First-principles data

GaAlAs2 (R-3m) by DFT-PBEsol => bulk elastic modulus 83 GPa
rutile tin dioxide (P4<sub>2</sub>/mnm, No. 136), +1% uniaxial strain along [001] by AM05 => average volume per atom 13 A^3/atom [experiment: unstrained SnO2 (P42/mnm): volume = 11.97 Å³/atom (diffraction)]
BaGe (Cmcm) by DFT (r2SCAN) (remark: doubtful) => avg. Fermi velocity v<sub>F</sub> 3.166 10⁵ m/s
B2 PdCu, +3% biaxial strain in the (110) plane, other dimensions held by PET-OMAD-S (machine-learned potential) => E<sub>strain</sub> 25.49 meV per atom, direction-averaged in-plane stress σ<sub>ip</sub> (positive for tension) 9.659 GPa
TiCoAg<sub>2</sub> (P4mm, No. 99) by PET-OMat-S (machine-learned potential) => G<sub>H</sub> 35.16 GPa, polycrystalline Young's modulus (Hill) 94.97 GPa, elastic constant C<sub>11</sub> 157.7 GPa, elastic constant C<sub>12</sub> 75.87 GPa, elastic constant C<sub>13</sub> 93.67 GPa, elastic constant C<sub>33</sub> 116.3 GPa
lanthanum monohydride (P6<sub>3</sub>/mmc, No. 194) by DFT (r2SCAN) => average volume per atom 18 A^3/atom
V2CN (P-6m2) by DFT-PBEsol => calculated density 5.301 g cm⁻³, average nearest-neighbor distance ⟨d<sub>NN</sub>⟩ 1.958 Å, unit-cell edge length a 3.391 Å, unit-cell edge length c 4.023 Å, average of the 4 shortest interatomic distances from the V site 1.971 Å
rock-salt tantalum carbide (Fm-3m, No. 225) by DFT-PBE => average volume per atom 11 A^3/atom [experiment: volume = 11.04 Å³/atom (diffraction)]
beryllium telluride (F-43m, No. 216) by DFT-PBE => calculated band gap 2.0 eV [experiment: band gap = 2.8 eV]
δ-Al3Ni2 (P-3m1) by DFT (LDA) => average volume per atom 13 A^3/atom
ordered Ta<sub>0.5</sub>Nb<sub>0.5</sub>Mo (P2/m, No. 10) by DFT-PBEsol => wavenumber of the lowest-lying optical phonon at the Brillouin zone centre (negative if imaginary) 148.3 1/cm, λ<sub>ep</sub> 0.309, electronic mean free path ℓ at 300 K 13.67 nm
ZnTe (F-43m), -0.8% biaxial strain in the (001) plane by DFT (r2SCAN) => average volume per atom 28 A^3/atom [experiment: unstrained ZnTe (F-43m): volume = 28.08 Å³/atom (diffraction)]